Simulation summary

BHf4Mo2N in #164 was studied in r²SCAN, where its theoretical band gap equals 0.0 eV.
Ag2InSn in #65 (biaxial ε_∥ = +2%, (010) plane) was studied in r²SCAN+rVV10 (remark: doubtful), where its density of states within about 0.2 eV of the Fermi level equals 0.307 states/eV per atom.
Within PW91, GdN in #225 is found to have a theoretical band gap of 0.0 eV. Experimentally, GdN (Fm-3m) has a band gap of 0.95 eV (film, 95 nm, optical absorption).
Within PBEsol, GeSi2C2Sn in P3m1 (+0.8% uniaxial strain along [11-20]) is found to have a lattice constant a of 3.483 Å, a lattice constant c of 17.54 Å, a density of 4.867 g/cm³, a mean distance to the nearest neighbour of 2.036 Å, a shortest distance from C to its first shell of neighbours of 1.863 Å and a longest distance from C to its first shell of neighbours of 2.172 Å.
NiPt3Si4 in #6 (biaxial ε_∥ = +2%, (010) plane) was studied in PBE, where its theoretical band gap equals 0.0 eV.
Al2O6SrZr in #155 was studied in PBE, where its mean electron effective mass equals 1.47 m_e.
Al3BN4 in #215 (biaxial ε_∥ = +3.6%, (001) plane) was studied in PET-OMat-S (machine-learned potential), where its energy relative to the unstrained cell equals 25.75 meV/atom and its mean in-plane stress, positive in tension equals 11.32 GPa.
alpha-CsI3Pb (external pressure of 2 GPa) was studied in PET-OMAD-S+D3(BJ) (machine-learned potential) (remark: without LO-TO splitting), where its highest zone-center phonon frequency equals 132 cm-1.
GaAlBi2 in Pmc21 was studied in PBE+D3 (remark: doubtful), where its density of states within about 0.2 eV of the Fermi level equals 0.042 states/eV per atom.
Within PBE, Heusler InMgNi2 in #225 (+1.5% biaxial (001) strain at constant perpendicular cell length) is found to have a density of states at the Fermi level of 0.618 states/eV per atom, a mean Fermi velocity of 5.755 10⁵ m/s, an energy relative to the unstrained cell of 4.224 meV/atom and a mean in-plane stress, positive in tension of 3.210 GPa.
Fe2Y in #194 (without spin polarization) was studied in WC, where its density of states within about 0.4 eV of the Fermi level equals 1.700 states/eV per atom.
AlBiO3 in #25 (external pressure of 6 GPa) was studied in MACE-MPA-0 (machine-learned potential), where its volume equals 12 Å³/atom.